1T-VSe₂, fixed PtSe₂ cell by LDA (VWN) → density of states within about 0.2 eV of the Fermi level 1.141 states/eV per atom, mean Fermi velocity 2.017 10⁵ m/s, spin polarisation near the Fermi level 78.15 %, largest spin moment on one atom 1.256 μB
Zr₃O (#182), uniaxial [112̄0] strain of -1% by PBE → density of states within about 0.2 eV of the Fermi level 0.708 states/eV per atom, energy relative to the unstrained cell 0.720 meV/atom, uniaxial stress, positive in tension -1.234 GPa
Ca₂CuO₃ (#71), +3.6% [001]/[100] shear strain by SCAN → density of states within about 0.2 eV of the Fermi level 0.116 states/eV per atom
TaAsCl, 2D sheet, +0.8% uniaxial strain along the shortest lattice vector by PBE (remark: doubtful: the cells may differ in a second way, such as a distortion that only some of them made, so their differences needn't come from the stated change) → density of states within about 0.2 eV of the Fermi level 0.472 states/eV per atom, energy relative to the unstrained cell -2.438 meV/atom, uniaxial stress, positive in tension -1.726 N/m
RuPdGe₂ (#4), +2.4% (001) biaxial strain by PBE (remark: doubtful) → density of states within about 0.2 eV of the Fermi level 0.209 states/eV per atom
ordered Ni₂Ge₀.₅Si₀.₅ (#187), pressurized to 2.5 GPa by AM05 → density of states within about 0.2 eV of the Fermi level 0.566 states/eV per atom
B2 NiSi by RPBE → density of states within about 0.2 eV of the Fermi level 0.353 states/eV per atom, mean Fermi velocity 6.767 10⁵ m/s, energy relative to the P213 structure 129.3 meV/atom
NaYBi₆ (#123), pressurized to 4.5 GPa by PBE → density of states within about 0.2 eV of the Fermi level 0.445 states/eV per atom
A15 Zr₃Au (#223), +2% biaxial strain in (110), no Poisson relaxation by optB88-vdW → density of states within about 0.2 eV of the Fermi level 1.161 states/eV per atom
CuAl₂ (#225), fixed AuAl₂ cell by PBE → density of states within about 0.2 eV of the Fermi level 0.341 states/eV per atom, mean Fermi velocity 10.68 10⁵ m/s, shear modulus (Hill average) 36.26 GPa, Young's modulus (Hill average) 85.57 GPa, elastic constant C11 79.81 GPa, elastic constant C12 26.91 GPa [experiment: unstrained CuAl2 (I4/mcm): shear modulus = 41.4 GPa (4.2 K, ultrasonic pulse-echo), Young's modulus = 103 GPa]
HgZn2Sn (F-43m), at 4 GPa by r²SCAN+D3(BJ) (remark: doubtful) → density of states within about 0.2 eV of the Fermi level 0.332 states/eV per atom
hcp Mg (P63/mmc), started as hcp by LDA → density of states within about 0.2 eV of the Fermi level 0.432 states/eV per atom
Ti3Hf (P63/mmc) by LAK → density of states within about 0.2 eV of the Fermi level 0.811 states/eV per atom
RhCu₂Al₂ (#160), fixed NiCu₂Al₂ cell by PBEsol → density of states within about 0.2 eV of the Fermi level 0.435 states/eV per atom
IrNiRuSi6 (Imm2) by revPBE → density of states within about 0.2 eV of the Fermi level 0.361 states/eV per atom
ZrSiH₃ (#63) by PBE → density of states within about 0.2 eV of the Fermi level 0.165 states/eV per atom
InHgO (#123) by PBEsol → density of states within about 0.2 eV of the Fermi level 0.400 states/eV per atom, mean Fermi velocity 7.058 10⁵ m/s, elastic constant C11 92.25 GPa, elastic constant C12 75.99 GPa, elastic constant C13 65.13 GPa, elastic constant C33 70.21 GPa
LiMgPtSn (F-43m) by PBEsol → density of states within about 0.2 eV of the Fermi level 0.269 states/eV per atom, mean Fermi velocity 9.735 10⁵ m/s, shear modulus (Hill average) 45.64 GPa, Young's modulus (Hill average) 118.5 GPa, elastic constant C11 125.6 GPa, elastic constant C12 83.71 GPa
ordered Ta₀.₅Nb₀.₅Cr₂ (#216) by LDA → density of states within about 0.2 eV of the Fermi level 1.054 states/eV per atom
In (#141) by LDA → density of states within about 0.2 eV of the Fermi level 0.541 states/eV per atom, mean Fermi velocity 12.73 10⁵ m/s
Zn₄AsI₅ (#139) by vdW-DF-C09 (remark: doubtful) → density of states within about 0.2 eV of the Fermi level 0.235 states/eV per atom
TiVS₂Te₂ (#156), fixed MoVS₂Te₂ cell by PBE+D3(BJ) → density of states within about 0.2 eV of the Fermi level 0.746 states/eV per atom, spin polarisation near the Fermi level -28.09 %, largest spin moment on one atom 0.520 μB
TaN (P63/mmc), -1.5% biaxial strain in the (11-20) plane by SCAN → density of states within about 0.2 eV of the Fermi level 0.146 states/eV per atom
MoReSe4, sheet by PBE → density of states within about 0.2 eV of the Fermi level 0.481 states/eV per atom